Computed values

* O3Te (R-3c), under uniaxial strain of +1.5% in the [0001] direction: DFT (r2SCAN) a 4.904 Å, c-axis length 13.26 Å, density 6.337 g/cc, mean distance to the closest neighbouring atom 1.917 Å, minimum first-shell coordination distance d_min of Te 1.917 Å, maximum first-shell bond length around tellurium 1.917 Å [measured: unstrained O3Te (R-3c): a = 4.9, c = 13.02 Å (powder X-ray diffraction), density = 5.07 g/cm³]
* HfSi2GeO8 (Cmm2): DFT (r2SCAN) a 6.114 Å, lattice parameter b 6.326 Å, c-axis length 5.783 Å, density 6.463 g/cc, mean distance to the closest neighbouring atom 1.816 Å, minimum first-shell coordination distance d_min of Si 1.760 Å
* CdN2Si (I-42d), -2.4% biaxial strain parallel to (001): DFT (r2SCAN) a 4.686 Å, c-axis length 8.427 Å, density 6.048 g/cc, mean distance to the closest neighbouring atom 1.868 Å, minimum first-shell coordination distance d_min of Cd 2.247 Å, maximum first-shell bond length around cadmium 2.247 Å
* CuPS3 (P42/mnm), at 8 GPa: DFT (r2SCAN) a 4.848 Å, density 3.619 g/cc, mean distance to the closest neighbouring atom 2.066 Å, minimum first-shell coordination distance d_min of Cu 2.216 Å, maximum first-shell bond length around copper 2.216 Å, ΔV/V -16.97 % [measured: CuPS3 (P42/mnm) at ambient pressure: a = 5.256, c = 15.066 Å (X-ray diffraction)]
* Br2H5N (Imm2), at 6 GPa: HSE06+D3 a 5.422 Å, lattice parameter b 5.449 Å, c-axis length 6.791 Å, density 2.961 g/cc, mean distance to the closest neighbouring atom 1.263 Å, minimum first-shell coordination distance d_min of Br 1.478 Å
* intermetallic In2SnPb (I-4m2), under uniaxial strain of -1% in the [010] direction: DFT (r2SCAN) a 5.003 Å, c-axis length 8.952 Å, density 8.235 g/cc, mean distance to the closest neighbouring atom 3.357 Å, minimum first-shell coordination distance d_min of In 3.357 Å, maximum first-shell bond length around indium 3.566 Å
* Nb5VMo2 (C2), -4.5% uniaxial strain along [100]: DFT (r2SCAN) a 5.293 Å, lattice parameter b 9.310 Å, c-axis length 5.712 Å, density 8.815 g/cc, mean distance to the closest neighbouring atom 2.646 Å, minimum first-shell coordination distance d_min of Mo 2.640 Å
* Sn5Ge4Si (Imm2), at 2 GPa: DFT (r2SCAN) a 4.257 Å, lattice parameter b 4.262 Å, c-axis length 30.26 Å, density 5.519 g/cc, mean distance to the closest neighbouring atom 2.586 Å, minimum first-shell coordination distance d_min of Sn 2.615 Å
* SnHgS2 (tin mercury sulfide) (P-3m1): DFT (r2SCAN) a 3.657 Å, c-axis length 9.211 Å, density 5.970 g/cc, mean distance to the closest neighbouring atom 2.844 Å
* zinc-blende GaN (F-43m), +3% uniaxial strain along [111]: DFT (r2SCAN) a 4.538 Å, density 5.957 g/cc, mean distance to the closest neighbouring atom 1.958 Å, minimum first-shell coordination distance d_min of Ga 1.958 Å, maximum first-shell bond length around gallium 1.986 Å, average lateral strain -0.477 % [measured: unstrained GaN (zincblende, F-43m): density = 6.095 g/cm³; unstrained GaN (β, F-43m): a = 4.52 Å]
* Ag2BaSe4Si (I-42m): hybrid DFT (HSE06) a 7.099 Å, c-axis length 8.417 Å, density 5.457 g/cc, mean distance to the closest neighbouring atom 2.525 Å, average nearest-neighbor distance for selenium atoms 2.274 Å [measured: a = 7.066, c = 8.233 Å (tetragonal), density = 5.631 g/cm³ (tetragonal, calculated from X-ray cell)]
* AgBa2Cd2CuS5 (Cm), +1.5% biaxial strain parallel to (001): hybrid DFT (HSE06) a 14.78 Å, lattice parameter b 4.244 Å, c-axis length 9.517 Å, density 5.140 g/cc, mean distance to the closest neighbouring atom 2.603 Å, minimum first-shell coordination distance d_min of Cu 2.316 Å
* Ag2AsO6Ta (P-1): DFT (r2SCAN) a 6.461 Å, lattice parameter b 6.680 Å, c-axis length 7.412 Å, density 6.524 g/cc, mean distance to the closest neighbouring atom 1.842 Å
* RbKNaSb (rubidium potassium sodium antimonide) (P63mc): hybrid DFT (HSE06) a 5.675 Å, c-axis length 11.43 Å, density 2.806 g/cc, mean distance to the closest neighbouring atom 3.498 Å
* MgGeAs2 (I-42d), at 1.5 GPa: hybrid DFT (HSE06) a 5.927 Å, c-axis length 10.99 Å, density 4.245 g/cc, mean distance to the closest neighbouring atom 2.465 Å, minimum first-shell coordination distance d_min of Mg 2.597 Å, maximum first-shell bond length around magnesium 2.597 Å
* Al6As5Sb (P-4m2): DFT (r2SCAN) a 4.076 Å, c-axis length 17.26 Å, density 3.811 g/cc, mean distance to the closest neighbouring atom 2.484 Å, minimum first-shell coordination distance d_min of As 2.471 Å, maximum first-shell bond length around arsenic 2.474 Å